Calculated properties

Crystal  Symmetry  System  Theory  Remark  Result  expt.
cubic InPt7  No. 225  Ag_{In}, 1 out of 4  r2SCAN meta-GGA  -  density of states within about 0.4 eV of the Fermi energy 0.980 states/eV per atom  -
CoPdHf3Si4  Cm  -  DFT (PBEsol)  -  density of states within about 0.4 eV of the Fermi energy 0.471 states/eV per atom; excess enthalpy over a mechanical mixture of C2/m Co2Hf3Si4 and C2/m Pd2Hf3Si4 18.18 meV atom⁻¹  -
monoclinic ZrKO3  No. 12  -  r2SCAN meta-GGA  doubtful: two programs disagree under PBEsol  formation energy per atom -2.73 eV/atom  -
BaSr2Cu  -  (11-20) film, about 9 Å thick (on the ordered crystal's own axes), with Eu for the outermost Ba  DFT (PBEsol)  -  average distance from each atom to its closest neighbor 3.247 Å; geometric thickness (center to center of the outermost atoms) 6.742 Å; shortest interatomic distance between a substituted site and the remainder of the film 4.005 Å  -
monoclinic In3B2P2As3  No. 8  -  r2SCAN meta-GGA  -  density of states within about 0.4 eV of the Fermi energy 0.040 states/eV per atom  -
Cd2Pr  -  (10-10) slab, thickness: approx. 9 Å  DFT-LDA  -  density of states within about 0.2 eV of the Fermi energy 3.853 states/eV per atom; spin polarization near the Fermi level 72.97 %; maximum local spin moment 2.393 μB  -
orthorhombic AlAg2Au5  No. 55  -  DFT (PBEsol)  -  minimum optical phonon frequency ω_min at the Γ point (imaginary modes negative) 24.80 cm^-1  -
ScHfZn2  Fm-3m  -  r2SCAN+SOC  doubtful: it includes the strain energy of another functional's geometry  formation energy per atom -0.29 eV/atom  -
Sr3Ir4Sn4  I-42m  -  r2SCAN+SOC  -  density of states within about 0.4 eV of the Fermi energy 0.468 states/eV per atom  -
orthorhombic GaPd4La  No. 65  Zn_{Ga}, 1 out of 6  r2SCAN meta-GGA  -  substitution energy E_sub 0.48 eV  -
A15 IrMo3  -  Pb_{Ir}, 6.25% Pb doping  r2SCAN meta-GGA  -  lattice parameter a 4.980 Å; mean distance between the dopant and its 12 nearest neighbours 2.855 Å; relative change in volume per atom 0.748 %  -
perovskite zinc metagermanate  No. 62  Pt_{Ge}, 1 out of 8  HSE06 hybrid DFT  -  calculated widest gap in the density of states around E_F 3.467 eV; calculated gap between the highest occupied and lowest unoccupied levels 3.467 eV  -
Ba8Pd3P  R-3m  neutral Pd vacancy, 24-atom cell, from the pure elements  r2SCAN meta-GGA  -  ΔE_f 1.31 eV  -
tetragonal Rh2CaGe2 (100)  No. 139  8.2-Å-thick slab  DFT-LDA  -  work function Φ 4.41 eV  -
triclinic MoWS3Se  No. 2  Re_{Mo}, 1 out of 4  HSE06+D3(BJ)  -  calculated widest gap in the density of states around E_F 0.582 eV; calculated gap between the highest occupied and lowest unoccupied levels 0.000 eV  -
stannite copper cadmium germanium selenide  -  P_{Se}, 1 out of 16  HSE06 hybrid DFT  -  calculated widest gap in the density of states around E_F 0.772 eV; calculated gap between the highest occupied and lowest unoccupied levels 0.000 eV  undoped Cu2CdGeSe4 (I-42m): band gap 1.29 eV (300 K)